Simulation summary

- Al2GaInO6 (C2/c, monoclinic): DFT-HSE06 atomic volume 11.6 Å^3/atom
- K4O6Os (R-3c, rhombohedral): DFT-r2SCAN atomic volume 16.9 Å^3/atom
- Ho2Te3 (Fddd, orthorhombic): DFT-r2SCAN atomic volume 34.6 Å^3/atom
- Ti2VIn (P4/mmm): DFT-r2SCAN atomic volume 17.4 Å^3/atom
- FeGa3Rh4 (P4/mmm, tetragonal): DFT-r2SCAN atomic volume 13.5 Å^3/atom
- Sr2MgWO6 (I4/m): DFT-r2SCAN atomic volume 12.4 Å^3/atom
- BaCu3Ga2 (Cmcm): DFT-r2SCAN atomic volume 18.4 Å^3/atom
- BaGeO3 (I41/a): DFT-HSE06 atomic volume 15.1 Å^3/atom
- S3SbY (P2_1/m, monoclinic): r2SCAN+D4 atomic volume 23.0 Å^3/atom
- Co4Ge7Zr4 (I4/mmm, tetragonal): DFT-r2SCAN atomic volume 15.1 Å^3/atom
- Co3O4 (Fd-3m, cubic): DFT-r2SCAN atomic volume 9.3 Å^3/atom [measured: volume = 9.43 Å³/atom (301 K, diffraction)]
- In3AsTe3 (Cm): DFT-HSE06 atomic volume 34.3 Å^3/atom